First-principles data

| Formula | Space group | System | experiment | Functional | Remark | Result |
|---|---|---|---|---|---|---|
| rhombohedral Ba2CuFO2 | R-3m | V_{O}^{×}, 42-atom host supercell | - | N12 | - | calculated max. energy gap near E_F 1.351 eV; calculated occupied-unoccupied gap 1.351 eV |
| trigonal CrNaSe2 | P-3m1 | Se_{i}^{×}, 36-atom host supercell | - | HSE06+SOC | - | calculated max. energy gap near E_F 1.300 eV; calculated occupied-unoccupied gap 1.300 eV; total magnetic moment per cell 27 μ_B; largest on-site spin moment 3.198 μ_B; magnitude of the largest atomic orbital magnetic moment 0.013 μ_B |
| EuBrI | Pnma | Cl substituting for Br, 1 in 8 | - | HSE06 | - | calculated max. energy gap near E_F 2.916 eV; calculated occupied-unoccupied gap 2.916 eV; total magnetic moment per cell 56 μ_B; largest on-site spin moment 6.965 μ_B |
| cubic spinel Ga2O4Zn | - | Cd_{Zn}, 1/8 substitution | - | HSE06 | - | calculated max. energy gap near E_F 4.233 eV; calculated occupied-unoccupied gap 4.233 eV |
| Ca2HfPbO6 | P21/c | N substituting for O (site 1 of 3), 1 in 24 | - | DD-RSH-CAM | - | calculated max. energy gap near E_F 3.812 eV; calculated occupied-unoccupied gap 3.812 eV; total magnetic moment per cell 1 μ_B; largest on-site spin moment 0.789 μ_B |
| AlAsSSi | - | Ga_{Al} in a sheet, 1/12 substitution | - | HSE06 | - | calculated max. energy gap near E_F 2.506 eV; calculated occupied-unoccupied gap 2.506 eV |
| monoclinic KNaNb2O6 | Pm | N_{O} (site 1 of 6), 1/24 substitution | - | HSE06 | - | calculated max. energy gap near E_F 2.038 eV; calculated occupied-unoccupied gap 2.038 eV; total magnetic moment per cell 1 μ_B; largest on-site spin moment 0.682 μ_B |
| monoclinic AlN6Sc4Y | Cm | Se_{N} (next to 1 Al, 3 Sc and 2 Y), 1/12 substitution | - | PBEsol | - | calculated max. energy gap near E_F 0.209 eV; calculated occupied-unoccupied gap 0.000 eV |
| rhombohedral ordered CdS0.75Se0.25 | R3m | - | - | HSE06 | - | calculated max. energy gap near E_F 1.637 eV; calculated occupied-unoccupied gap 1.637 eV |
| rhombohedral O6ScY3 | R-3 | As_{Sc} (site 1 of 2), 1/4 substitution | - | r2SCAN | - | calculated max. energy gap near E_F 3.469 eV; calculated occupied-unoccupied gap 3.469 eV |
| zinc-blende GaN | - | Cu_{Ga}, 1/16 substitution | undoped GaN (zincblende, F-43m): band gap 3.3 eV (0 K) | HSE06 | doubtful: the run may have ended in a false, metastable or unconverged electronic or spin state | calculated max. energy gap near E_F 2.184 eV; calculated occupied-unoccupied gap 0.000 eV; total magnetic moment per cell 0.250 μ_B; largest on-site spin moment 0.119 μ_B |
| Na2CdTiO4 | I-4 | Pb substituting for Na (site 2 of 2), 25% Pb | - | HSE06 | - | calculated max. energy gap near E_F 2.633 eV; calculated occupied-unoccupied gap 0.334 eV; total magnetic moment per cell 1 μ_B; largest on-site spin moment 0.220 μ_B |
| S10Sn4Zr | - | P_{S} (site 2 of 5) in a sheet, 1/20 substitution | - | HISS | - | calculated max. energy gap near E_F 1.369 eV; calculated occupied-unoccupied gap 1.369 eV; total magnetic moment per cell 1 μ_B; largest on-site spin moment 0.522 μ_B |
| rhombohedral Al8As3PSb4 | R3m | Te_{Sb} (site 3 of 4), 25% Te-doped | - | r2SCAN | - | calculated max. energy gap near E_F 0.741 eV; calculated occupied-unoccupied gap 0.000 eV |
| Si2CN4 | Pc | Se substituting for Si, 1 in 8 | - | HSE06 | doubtful: the cell isn't fully relaxed | calculated max. energy gap near E_F 3.918 eV; calculated occupied-unoccupied gap 3.918 eV |
| n = 3 Ruddlesden–Popper O10Sr4Ti3 | - | Br_{O} (site 1 of 4), 10% Br-doped | O10Sr4Ti3 (I4/mmm): band gap 3.39 eV (film, 49.3 nm, in the basal plane, ellipsometry and reflectivity) | AM05 | - | calculated max. energy gap near E_F 2.031 eV; calculated occupied-unoccupied gap 0.000 eV |